Nb5Te4 (space group I4/m), Er substituting for Nb (12-fold site), 20% Er / GGA-PBEsol / length of lattice vector a 10.57 Å / unit cell dimension c 3.578 Å / average distance from the dopant site to its 12 nearest neighbors 3.125 Å / change in average atomic volume 4.340 %
ordered Sn0.5Ge0.5O2 (space group Pmmm, #47), substitutional Ga on the Ge site (site 1 of 2), 1 of 8 replaced / r²SCAN / length of lattice vector a 3.053 Å / b-axis lattice constant 6.508 Å / unit cell dimension c 6.541 Å / average distance from the dopant site to its 6 nearest neighbors 2.013 Å / change in average atomic volume 0.649 %
Zr3N2 (space group R-3c) / r²SCAN / length of lattice vector a 5.649 Å / unit cell dimension c 15.72 Å
Mn2B (space group I4/mcm, #140), substitutional Mo on the Mn site, 1 of 16 replaced / GGA-PBEsol / length of lattice vector a 5.044 Å / unit cell dimension c 4.125 Å / average distance from the dopant site to its 15 nearest neighbors 2.504 Å / change in average atomic volume 2.882 %
V3S4 (space group P63/m, #176), substitutional Mo on the vanadium site, 1 of 12 replaced / r²SCAN / length of lattice vector a 9.123 Å / unit cell dimension c 3.221 Å / average distance from the dopant site to its 8 nearest neighbors 2.504 Å / change in average atomic volume 1.028 %
Rb2KTlI4 (space group P2/m, #10) / HSE / length of lattice vector a 8.923 Å / b-axis lattice constant 5.151 Å / unit cell dimension c 8.927 Å
HfSTe, sheet / r²SCAN / length of lattice vector a 3.834 Å / b-axis lattice constant 6.582 Å / average distance from each atom to its closest neighbor 2.650 Å / vertical height h between the lowest and highest atoms 3.626 Å / avg. distance from Te to its 3 NNs 2.902 Å
Th3P4-type La3Se4 / r²SCAN / length of lattice vector a 9.105 Å; vs experiment: a = 9.048 Å (diffraction)
Mg3Cd3Zn2Se8 (space group P-4, #81) / r²SCAN / length of lattice vector a 5.943 Å / unit cell dimension c 11.90 Å
Sc4SbS2 (space group P21/m), Cl substituting for S, 1 in 8 / r²SCAN / length of lattice vector a 3.822 Å / b-axis lattice constant 12.37 Å / unit cell dimension c 6.348 Å / average distance from the dopant site to its 6 nearest neighbors 2.641 Å / change in average atomic volume 0.173 %
ScZn2Ga (space group P4/mmm, #123), substitutional Pb on the Ga site, 1 of 8 replaced / r²SCAN / length of lattice vector a 4.034 Å / unit cell dimension c 4.126 Å / average distance from the dopant site to its 12 nearest neighbors 2.967 Å / change in average atomic volume 2.133 %
SrPtWO6 (space group P312, #149) / HSE / length of lattice vector a 5.229 Å / unit cell dimension c 5.351 Å / density 7.372 g cm⁻³ / average distance from each atom to its closest neighbor 1.996 Å / min. internuclear distance 1.917 Å
Fe5GaAl2 (space group I4/mmm) / GGA-PBEsol / length of lattice vector a 5.638 Å / unit cell dimension c 5.641 Å
Ta2WVS8 (space group Pmm2), P substituting for S (next to 1 Ta and 2 V), 1 in 16 / r2SCAN+D3(BJ) / length of lattice vector a 3.265 Å / b-axis lattice constant 12.13 Å / unit cell dimension c 5.661 Å / average distance from the dopant site to its 3 nearest neighbors 2.376 Å / change in average atomic volume -0.260 %
NaAlSi (space group P4/nmm, #129) / r²SCAN / length of lattice vector a 4.106 Å / unit cell dimension c 7.304 Å; vs experiment: a = 4.125, c = 7.368 Å (tetragonal anti-PbFCl type, single crystal, single-crystal X-ray diffraction)
TaPtAl (space group F-43m, #216) / r²SCAN / length of lattice vector a 6.035 Å
Al2O3 (space group Cmc21, #36) / r²SCAN / length of lattice vector a 9.678 Å / b-axis lattice constant 5.507 Å / unit cell dimension c 4.928 Å / density 2.579 g cm⁻³ / average distance from each atom to its closest neighbor 1.724 Å / min. internuclear distance 1.682 Å; vs experiment: Al2O3 (α (corundum), R-3c): density 3.97 g/cm³ (298 K)
BaY2S3 (space group P-3m1, #164), substitutional Br on the S site (next to 3 Ba and 3 Y), dopant: Br, 16.7% / r²SCAN / length of lattice vector a 4.029 Å / unit cell dimension c 10.64 Å / average distance from the dopant site to its 6 nearest neighbors 3.262 Å / change in average atomic volume 2.973 %
τ-MnAl, substitutional W on the Mn site, 1 of 16 replaced / r²SCAN / length of lattice vector a 2.718 Å / unit cell dimension c 3.702 Å / average distance from the dopant site to its 12 nearest neighbors 2.712 Å / change in average atomic volume 2.085 %
PbCd2Te3 (space group P1, #1) / r²SCAN / length of lattice vector a 4.590 Å / b-axis lattice constant 4.590 Å / unit cell dimension c 23.91 Å
ScTi4Rh5 (space group P4/mmm, #123) / r²SCAN / length of lattice vector a 2.999 Å / unit cell dimension c 16.82 Å / density 8.243 g cm⁻³ / average distance from each atom to its closest neighbor 2.676 Å / min. internuclear distance 2.616 Å
pyrochlore In2Si2O7, substitutional Ge on the Si site, 1 of 8 replaced / r²SCAN / length of lattice vector a 9.471 Å / average distance from the dopant site to its 6 nearest neighbors 1.882 Å / change in average atomic volume 1.249 %
ZrTiAs2 (space group R3m) / r²SCAN / length of lattice vector a 3.707 Å / unit cell dimension c 19.15 Å
W4Rh5Zn (space group P4/mmm), Ag substituting for Rh (site 2 of 3), 20% Ag / r²SCAN / length of lattice vector a 2.762 Å / unit cell dimension c 19.29 Å / average distance from the dopant site to its 12 nearest neighbors 2.877 Å / change in average atomic volume 2.407 %
GaBiO4 (space group Cmmm), S substituting for O (next to 1 Bi and 2 Ga), 1 in 16 / r²SCAN / length of lattice vector a 6.763 Å / b-axis lattice constant 6.665 Å / unit cell dimension c 3.304 Å / change in average atomic volume 4.937 %
MnNi7 (space group Fm-3m) / r²SCAN / length of lattice vector a 7.024 Å
hexagonal close-packed Rh / GGA-PBEsol / length of lattice vector a 2.696 Å / unit cell dimension c 4.344 Å
GaAl4NAs4 (space group Cm, #8), substitutional Se on the As site (site 1 of 4), 1 of 20 replaced / r²SCAN / length of lattice vector a 12.72 Å / b-axis lattice constant 3.831 Å / unit cell dimension c 9.400 Å / average distance from the dopant site to its 4 nearest neighbors 2.538 Å / change in average atomic volume 0.156 %
LiFeSn2O6 (space group C2/c, #15), substitutional Cd on the Fe site, 1 of 4 replaced / r²SCAN (remark: not the ground state) / length of lattice vector a 11.45 Å / b-axis lattice constant 7.660 Å / unit cell dimension c 5.989 Å / average distance from the dopant site to its 6 nearest neighbors 2.262 Å / change in average atomic volume 1.409 %
Hf4Zr3C7 (space group R-3m, #166) / r²SCAN / length of lattice vector a 3.303 Å / unit cell dimension c 56.64 Å
ScAl2 (space group P63/mmc, #194) / r²SCAN / length of lattice vector a 5.332 Å / unit cell dimension c 8.758 Å
TiNi2Si6 (space group C2/m) / r²SCAN / length of lattice vector a 7.457 Å / b-axis lattice constant 10.64 Å / unit cell dimension c 3.648 Å / density 4.389 g cm⁻³ / average distance from each atom to its closest neighbor 2.378 Å / avg. distance from Ti to its 8 NNs 2.602 Å